Ti4NiGaN2 (space group P-6m2) | r²SCAN | volume per atom 12.4 Å³ per atom
In₃GaAs₃P (space group Cm, No. 8) | PBEsol | volume per atom 26.0 Å³ per atom
CrF₆ (space group R3̄, No. 148), +1.5% biaxial strain parallel to (112̄0) | LDA | volume per atom 11.0 Å³ per atom
antiperovskite Sc₃InN, uniaxial strain ∥ [001]: +1% | vdW-DF-cx | volume per atom 17.6 Å³ per atom; vs measured: unstrained Sc3InN (Pm-3m): volume 17.60 Å³/atom (diffraction)